[r²SCAN] cubic GdPd3 in Pm-3m: formation enthalpy = -0.85 eV per atom [experiment: formation enthalpy = -319 kJ/mol (powder, direct synthesis calorimetry)]
[HSEsol] orthorhombic CsCeCdSe3 in Cmcm: theoretical electronic band gap = 3.05 eV [experiment: band gap = 2.4 eV (orthorhombic)]
[MS2] C54 TiSi2: volume per atom = 13.9 Å³ per atom [experiment: volume = 14.14 Å³/atom (diffraction)]
[r2SCAN-L] zinc-blende CuCl in F-43m: transverse optical phonon frequency at the Γ point = 145 cm-1 [experiment: zone-centre TO phonon = 166 cm⁻¹ (zinc blende, 190 K, Raman)]
[r2SCAN+rVV10] TbIG (Tb3Fe5O12): unit-cell parameter a = 12.336 Å [experiment: a = 12.435 Å (diffraction)]
[HSE06+D3] cubic KMnF3: spin magnetic moment μ_S on the manganese atom = 4.23 μB [experiment: ordered moment = 5.1 μB (perovskite, for Mn, neutron diffraction)]
[PBEsol] zinc-blende MnS: volume per atom = 19.2 Å³ per atom [experiment: volume = 21.95 Å³/atom (diffraction)]
[PBEsol] Cr2AlC MAX phase: C33 = 384 GPa, C44 = 148 GPa, C66 = 152 GPa
[G0W0 from r2SCAN] wurtzite CdS, r2SCAN+rVV10 optimized structure: theoretical smallest direct gap = 2.56 eV [experiment: band gap = 2.42 eV (bulk)]
[HSEsol] MgO: theoretical electronic band gap = 6.69 eV [experiment: band gap = 7.8 eV (magnesia)]
[BEEF-vdW] tetragonal CsPb2Br5: formation enthalpy = -1.23 eV per atom
[RPBE] ScAlO3 perovskite in Pnma: compression modulus = 191 GPa [experiment: bulk modulus = 218 GPa (orthorhombic perovskite, 298 K)]
[LAK] monoclinic SrMgF4 in P21: formation enthalpy = -4.12 eV per atom
[r2SCAN0] B2 PdAl in Pm-3m: unit-cell parameter a = 3.036 Å [experiment: a = 3.049 Å (CsCl type, phase stable above 1128 K)]
[r2SCAN+rVV10, corrected for spin-orbit coupling] cerussite (PbCO3): formation enthalpy = -1.46 eV per atom [experiment: formation enthalpy = -699.2 kJ/mol (cerussite, 298.15 K)]
[rVV10] FeAl2O4 spinel (remark: in its own antiferromagnetic order): magnetic moment = 0.00 μ_B/atom
[MS2] cubic NdB6 in Pm-3m: compression modulus = 185 GPa [experiment: bulk modulus = 205 GPa (200 K, from elastic constants)]
[r²SCAN] B2 GdRh: atomisation energy per atom = 5.50 eV per atom
[r²SCAN] rhombohedral Th3N4 in R-3m: volume per atom = 17.0 Å³ per atom [experiment: volume = 16.94 Å³/atom (diffraction)]
[HSE06] chalcopyrite AgFeSe2 in I-42d (remark: in its own antiferromagnetic order): magnetic moment = 0.00 μ_B/atom
[HSE06] cubic ReSi in P213: volume per atom = 13.4 Å³ per atom [experiment: volume = 13.61 Å³/atom (diffraction)]
[PBE] cubic CoO in Fm-3m (remark: the mean of the levels into which its lower symmetry splits it): transverse optical phonon frequency at the Γ point = 339 cm-1 [experiment: zone-centre TO phonon = 349 cm⁻¹ (infrared)]
[LDA] hexagonal Yb2Ni12P7 in P-6: volume per atom = 11.6 Å³ per atom [experiment: volume = 12.36 Å³/atom (diffraction)]
[B3LYP] 3R-CuCrO2: compression modulus = 162 GPa [experiment: bulk modulus = 156 GPa (delafossite, powder, 298 K, 3rd-order Birch-Murnaghan fit, high-pressure XRD)]